{"formula": "NaB3O5", "sg": "No. 14", "xc": "vdW-DF2", "formation energy [eV atom⁻¹]": -2.59, "experimental value": "formation enthalpy = -2299.1 kJ/mol (monoclinic, 298 K)"}
{"formula": "CoB", "sg": "No. 62", "xc": "optB88-vdW", "magnetization M [Bohr magnetons per atom]": 0.00}
{"formula": "Sc5Sn3", "sg": "P63/mcm", "xc": "LAK", "formation energy [eV atom⁻¹]": -0.61}
{"formula": "chalcostibite CuSbS2", "sg": "Pnma", "xc": "PBEsol", "highest Γ-point phonon frequency including LO-TO splitting [cm-1]": 343}
{"formula": "Bi4Ge3O12", "sg": "No. 220", "xc": "AM05", "isotropic shear modulus [GPa]": 42.0, "E (polycrystalline average) [GPa]": 98.2, "polycrystalline Poisson's ratio ν": 0.168, "C11 [GPa]": 108, "C12 [GPa]": 20.1, "C13 [GPa]": 20.1, "experimental value": "C11 = 115.8 GPa (single crystal, 298 K), C12 = 27 GPa (single crystal, 298 K)"}
{"formula": "Pb3Bi(PO4)3", "sg": "Cc", "xc": "HSE06", "cell length a [Å]": 10.495, "b [Å]": 14.817, "unit-cell edge length c [Å]": 9.073, "angle β between lattice vectors a and c [deg]": 125.30}
{"formula": "Al", "sg": "Fm-3m", "xc": "BLYP", "longitudinal wave velocity v_l [km/s]": 5.24, "transverse acoustic velocity [km/s]": 2.16, "T_D [K]": 281, "experimental value": "longitudinal speed of sound = 6420 m/s (298 K, rolled), transverse speed of sound = 3.08 km/s (293 K, isotropic solid), Debye temperature = 426 K (calorimetric, limit T to 0 K)"}
{"formula": "Mn15Si26", "sg": "No. 122", "xc": "r2SCAN+D4", "volume [Å3/atom]": 11.5, "experimental value": "volume = 12.18 Å³/atom (diffraction)"}
{"formula": "Sb2O5", "sg": "C2/c", "xc": "SCAN", "formation energy [eV atom⁻¹]": -1.33, "experimental value": "formation enthalpy = -230 kcal/mol (291 K)"}
{"formula": "Co2FeGa", "sg": "No. 225", "xc": "BLYP", "spin moment per Co atom [μ_B]": 1.22, "spin moment per Fe atom [μ_B]": 2.77}
{"formula": "C40 TaSi2", "sg": "No. 181", "xc": "r2SCAN0", "magnetization M [Bohr magnetons per atom]": 0.00}
{"formula": "L12 ScAl3", "xc": "BLYP", "cell length a [Å]": 4.151, "experimental value": "a = 4.103 Å (L12 ordered cubic, 300 K)"}
{"formula": "K2Mn(SO4)2·2H2O", "sg": "No. 2", "xc": "HSE06", "remark": "in its own antiferromagnetic order", "magnetization M [Bohr magnetons per atom]": 0.00}
{"formula": "Nb2CAs MAX phase", "sg": "No. 194", "xc": "optB88-vdW", "C33 [GPa]": 342, "C44 [GPa]": 162, "C66 [GPa]": 108}
{"formula": "KOs2O6", "sg": "Fd-3m", "xc": "B3LYP", "volume [Å3/atom]": 14.6, "experimental value": "volume = 14.25 Å³/atom (diffraction)"}
{"formula": "Li2In2GeSe6", "sg": "No. 9", "xc": "HSE06", "calculated band-gap energy [eV]": 2.20, "experimental value": "band gap = 2.3 eV"}
{"formula": "KEuSiS4", "sg": "P21", "xc": "AM05", "magnetization M [Bohr magnetons per atom]": 0.86}
{"formula": "triclinic CuWO4", "sg": "P-1", "xc": "vdW-DF2", "volume [Å3/atom]": 12.3, "experimental value": "volume = 11.02 Å³/atom (diffraction)"}
{"formula": "magnesite (MgCO3)", "sg": "R-3c", "xc": "RPBE", "total (electronic + ionic) dielectric constant": 7.8, "experimental value": "static permittivity = 8.1 (298 K)"}
{"formula": "B2 CsI", "case": "on the r2SCAN+rVV10 structure", "xc": "HSE06 with spin-orbit coupling", "calculated band-gap energy [eV]": 4.69, "experimental value": "band gap = 6.4 eV (B2 (CsCl type), at zero pressure)"}
{"formula": "Ta4AlC3 MAX phase", "xc": "PBE+D3", "bulk modulus [GPa]": 252, "experimental value": "bulk modulus = 261 GPa (powder, anvil cell compression)"}
{"formula": "BaY2CuO5", "sg": "Pnma", "xc": "PBEsol", "total (electronic + ionic) dielectric constant": 21.1, "experimental value": "static permittivity = 8.29 (ceramic, at 1 MHz and 10 MHz, sintered density 5.04 g/cm3)"}
{"formula": "spinel CuRh2S4", "sg": "Fd-3m", "xc": "HSEsol", "T_D [K]": 291}
{"formula": "SbO2", "sg": "No. 33", "xc": "r2SCAN+rVV10", "formation energy [eV atom⁻¹]": -1.57, "experimental value": "formation enthalpy = -214 kcal/mol for Sb2O4 (orthorhombic, 298 K)"}